DFT results

| crystal | symmetry | system | functional | remark | result | experimental value |
|---|---|---|---|---|---|---|
| GaAlN2 | P3m1, No. 156 | (0001)-plane biaxial strain: -1% | PW91 | - | calculated band gap 2.9 eV | - |
| Y3GeN3O2 | Fmm2, No. 42 | (001)-plane biaxial strain: +1.5% | PBEsol | - | calculated band gap 2.4 eV | - |
| HfTi2Ta3N6 | Pmm2, No. 25 | ε_[001] = -1.5%, uniaxial | CHGNet 0.3.0 (machine-learned potential) | - | volume 11 Å³/atom | - |
| SnHfSi2O8 | Imm2, No. 44 | (001)-plane biaxial strain: +1.6% | PBEsol | - | mean electron mass 0.33 m_e | - |
| RuIr2NbO8 | Cmm2 | -1.6% uniaxial strain along [001] | MACE-MPA-0 (machine-learned potential) | - | volume 11 Å³/atom | - |
| YSc2AlN4 | P2/m, No. 10 | - | r²SCAN0 | - | calculated band gap 2.4 eV | - |
| HfTa2WC4 | R3m, No. 160 | - | PBEsol | - | energy of formation -0.6 eV/atom | - |
| BaSrHfSnO6 | P42/mmc, No. 131 | - | WC | doubtful: it includes the strain energy of another functional's geometry | energy relative to the F-43m order 5.562 meV/atom | - |
| W3ReTe8 | P-6m2, No. 187 | P = 4.5 GPa | rVV10 | - | lattice constant a 3.539 Å; lattice constant c 27.06 Å; density 9.950 g/cm³; mean distance to the nearest neighbour 2.737 Å; mean distance from the Te site to its 3 nearest neighbours 2.737 Å | - |
| Ge2Sb2Te5 (GST-225) | Cm, No. 8 | ε_[001] = +2%, uniaxial | PBE | - | lattice constant a 13.82 Å; lattice constant b 6.116 Å; lattice constant c 9.842 Å; density 5.811 g/cm³; mean distance to the nearest neighbour 2.852 Å; shortest distance from Ge to its first shell of neighbours 2.736 Å | unstrained Ge2Sb2Te5 (trigonal, P-3m1): density = 6.441 g/cm³ (X-ray density) |
| α-CsCl | Pm-3m | -1% biaxial strain in the (111) plane | revPBE+D3 | - | volume 38 Å³/atom | unstrained CsCl (Pm-3m): volume = 34.84 Å³/atom (diffraction) |
| manganese metagermanate ilmenite | - | - | PBE+U | - | net moment 0.0 μB/atom | - |
| Nb2AsP | Pc | -1% uniaxial strain along [100] | PET-OMAD-S (machine-learned potential) | - | energy relative to the unstrained cell 1.627 meV/atom; uniaxial stress, positive in tension -3.134 GPa | - |
| GdBi | Fm-3m | +1.6% biaxial strain in the (111) plane | PBEsol | doubtful: the average over energy may be far from the value at the Fermi level itself, and can even change the other way | density of states within about 0.2 eV of the Fermi level 0.215 states/eV per atom; mean Fermi velocity 3.611 10⁵ m/s; spin polarisation near the Fermi level -18.71 % | - |
| HfTi3O8 | Cmmm | - | PBEsol | without LO-TO splitting | top optical phonon 799 cm-1 | - |
| L12 NiPt3 | Pm-3m, No. 221 | - | PBEsol | - | volume 14 Å³/atom | - |